{"formula": "K2BrI", "sg": "P4/mmm", "xc": "DFT-PBE", "formation enthalpy [eV atom⁻¹]": -1.63}
{"formula": "Ti3SrBa2O9", "sg": "Pmm2", "xc": "DFT-PBE", "formation enthalpy [eV atom⁻¹]": -3.11}
{"formula": "SnTiSr2O6", "sg": "Pmm2", "xc": "DFT (r2SCAN)", "remark": "doubtful: it includes the strain energy of another functional's geometry", "formation enthalpy [eV atom⁻¹]": -2.98}
{"formula": "ZrTi2CaO6", "sg": "Fm-3m", "xc": "DFT-PBEsol", "formation enthalpy [eV atom⁻¹]": -2.85}
{"formula": "Li2SbTaO6", "sg": "R3", "xc": "DFT (r2SCAN)", "remark": "doubtful: it includes the strain energy of another functional's geometry", "formation enthalpy [eV atom⁻¹]": -2.36}
{"formula": "SnGe3", "sg": "P3m1", "xc": "SevenNet-l3i5 (machine-learned potential)", "formation enthalpy [eV atom⁻¹]": 0.03}
{"formula": "CuPAsI", "sg": "Pmm2", "xc": "DFT-PBEsol", "formation enthalpy [eV atom⁻¹]": 0.32}
{"formula": "CuW", "sg": "Pmma", "xc": "DFT (r2SCAN)", "remark": "doubtful: it includes the strain energy of another functional's geometry", "formation enthalpy [eV atom⁻¹]": 0.38}
{"formula": "AlSc2InN4", "sg": "P3m1", "xc": "DFT-PBEsol", "remark": "doubtful: it includes the strain energy of another functional's geometry", "formation enthalpy [eV atom⁻¹]": -1.17}
{"formula": "InTlTe3", "sg": "R3m", "xc": "PBE+D3(BJ)", "formation enthalpy [eV atom⁻¹]": -0.14}
{"formula": "HfAl2SrO6", "sg": "Imm2", "xc": "DFT-PBEsol", "formation enthalpy [eV atom⁻¹]": -3.14}
{"formula": "NiIrHf2", "sg": "P4/mmm", "xc": "DFT (LDA)", "remark": "doubtful: it includes the strain energy of another functional's geometry", "formation enthalpy [eV atom⁻¹]": -0.65}
{"formula": "cubic lanthana", "sg": "Ia-3", "xc": "PBE+D3", "remark": "doubtful: it includes the strain energy of another functional's geometry", "formation enthalpy [eV atom⁻¹]": -3.43, "experiment": "La2O3 (P-3m1): formation enthalpy -1793 kJ/mol, or -3.717 eV/atom (298 K, combustion calorimetry)"}
{"formula": "Ga2In4YLu", "sg": "Pmm2", "xc": "vdW-DF-C09", "formation enthalpy [eV atom⁻¹]": -0.45}
{"formula": "Cs2Ge2Cl3I3", "sg": "P-4m2", "xc": "DFT-PBEsol", "formation enthalpy [eV atom⁻¹]": -1.18}
{"formula": "In5Ga3", "sg": "Pmmm", "xc": "PET-MAD-S 1.6 (machine-learned potential)", "formation enthalpy [eV atom⁻¹]": 0.09}